Simulation summary

Within r²SCAN, the (10-10) face of Y2Fe3Si (yttrium iron silicide) (space group #194) (thickness t = 8.8 Å) is found to have a magnetization M of 1.2 Bohr magnetons per atom. Within HSE, a (110) thin film of SrCaMgP2 (strontium calcium magnesium phosphide) (slab thickness of about 8 Å, surface indexed in the ordered cell) is found to have a calculated band gap Eg of 1.4 eV. In substituting for Al (8-fold site) in HfMnIr2Co2Al2 (space group P-4m2) (1 in 8) was studied in GGA-PBEsol, where its near-Fermi-level density of states (DOS, window half-width ≈ 0.4 eV) equals 0.307 states/eV per atom, its spin polarisation near the Fermi level equals 47.98 %, its net spin magnetic moment per cell equals 20.01 μ_B and its largest local magnetic moment (spin contribution) equals 3.153 μ_B. A neutral vacant vanadium site in Nb-V-Ga compound NbV2Ga2 (space group #12) (relative to the pure elements, supercell of 30 atoms) was studied in PET-OMat-S (machine-learned potential), where its ΔEf equals 2.1 eV. Pt2AuCu (space group P63/mmc) was studied in vdW-DF-cx, where its near-Fermi-level density of states (DOS, window half-width ≈ 0.2 eV) equals 0.499 states/eV per atom. Within r²SCAN, Ti3Cr2N5 (titanium chromium nitride) (space group #71) is found to have a magnetization M of 0.4 Bohr magnetons per atom. Within HSE, a Ta atom occupying a Cu lattice site in LaCuO3 (lanthanum copper oxide) (space group #167) (sublattice concentration 1/8) (remark: doubtful: the cells may differ in a second way, such as a distortion that only some of them made, so their differences needn't come from the stated change) is found to have a ΔE_sub of -11.5 eV. Within HISS, a N atom occupying an O lattice site in Ag2AsOF5 (space group #44) (sublattice concentration 1/4) is found to have a calculated max. energy gap near EF of 3.533 eV, a calculated E_gap (HOMO-LUMO) of 3.533 eV, a net spin magnetic moment per cell of 1 μ_B and a largest local magnetic moment (spin contribution) of 0.701 μ_B. The (10-11) surface of W7Ni6 (space group R-3m) (8.1 Å film) was studied in GGA-PBEsol, where its calculated band gap Eg equals 0.0 eV. The (110) face of Hg2CuTi-type Mn2CoGe (thickness t = 4.0 Å) was studied in vdW-DF-cx (remark: doubtful: the run may have ended in a false, metastable or unconverged electronic or spin state), where its magnetization M equals 2.0 Bohr magnetons per atom. Within HSE, a Bi atom occupying a C lattice site in AgNCO (space group #11) (sublattice concentration 1/8) (remark: doubtful) is found to have a calculated max. energy gap near EF of 1.945 eV. the Ru-Pt-Ga compound Ru3PtGa4 (space group #166) was studied in GGA-PBEsol (remark: without LO-TO splitting), where its highest-frequency Γ mode without LO–TO splitting equals 227 cm^-1. A vanadium atom occupying a Cu lattice site in CaCuO2 (calcium copper oxide) (space group #123) (sublattice concentration 1/8) was studied in r²SCAN, where its near-Fermi-level density of states (DOS, window half-width ≈ 0.4 eV) equals 0.154 states/eV per atom, its spin polarisation near the Fermi level equals -34.11 %, its net spin magnetic moment per cell equals 0.279 μ_B and its largest local magnetic moment (spin contribution) equals 0.384 μ_B. A H atom occupying an O lattice site in anatase (TiO2) (12.5% H-doped) was studied in r²SCAN, where its net spin magnetic moment per cell equals 0.967 μ_B and its largest local magnetic moment (spin contribution) equals 0.238 μ_B. Within r²SCAN, Ta4N5 (tantalum nitride) (space group #87) is found to have a formation energy per atom of -1.3 eV per atom. Within GGA-PBEsol, the (110) face of CdSiSb2 (space group #122) (thickness t = 9.0 Å) is found to have an ionisation energy of 4.7 eV. A neutral Zr vacancy (site 3 of 5) in Zr12InAl3 (space group P4/mmm) (32-atom cell) was studied in SOGGA, where its near-Fermi-level density of states (DOS, window half-width ≈ 0.4 eV) equals 0.937 states/eV per atom. TiWAs2 (titanium tungsten arsenide) (space group #26) was studied in LAK, where its calculated band gap Eg equals 0.0 eV. the Hf-Zr-Ga-Bi compound Hf4Zr2GaBi2 (space group #38) was studied in LDA, where its near-Fermi-level density of states (DOS, window half-width ≈ 0.4 eV) equals 0.443 states/eV per atom. Within v2-sregTM, InAu2Sb (indium gold antimonide) (space group #6) is found to have a near-Fermi-level density of states (DOS, window half-width ≈ 0.4 eV) of 0.402 states/eV per atom. Within r²SCAN, the (11-20) surface of NaBeSb (space group P63/mmc) (8.3 Å film) is found to have a conduction band minimum below the vacuum level of 3.1 eV. Within r²SCAN, the (110) face of Ti-Ir-Co-Al compound TiIrCoAl (space group #99) (thickness t = 8.5 Å) is found to have a near-Fermi-level density of states (DOS, window half-width ≈ 0.2 eV) of 0.357 states/eV per atom. Within LDA, the Rb-Na-Tl-Bi compound RbNaTlBi (space group #160) is found to have an electron effective mass m* of 0.28 m0. An As atom occupying a P lattice site (site 3 of 4) in ordered In0.75Ga0.25P (space group #6) (sublattice concentration 1/16) was studied in RS-DDH, where its calculated max. energy gap near EF equals 1.217 eV and its calculated E_gap (HOMO-LUMO) equals 1.217 eV. Experiment gives In0.75Ga0.25P (P63mc) a band gap of 1.6 eV (nanostructure, 10 K, photoluminescence assigned to band-to-band emission).